DFT results

[r²SCAN+rVV10, from the Fermi surface] triclinic IrTe2 [#2]: mean intraband plasma frequency = 3.30 eV [experimental value: IrTe2 (P-3m1): plasma energy = 4.84 eV (roughly, in the basal plane, at 300 K, by optical reflectance, on a single crystal)]
[r²SCAN+rVV10] Mn3Al2Si4 [I4/mmm]: formation enthalpy = -0.30 eV atom⁻¹
[HSE06] BaAgCuSiTe4 [I-4]: calculated smallest direct band-gap energy Eg,dir = 1.08 eV
[r²SCAN] Ag4SO4 [I-42m]: shear elastic modulus = 17 GPa, modulus of elasticity in tension = 48 GPa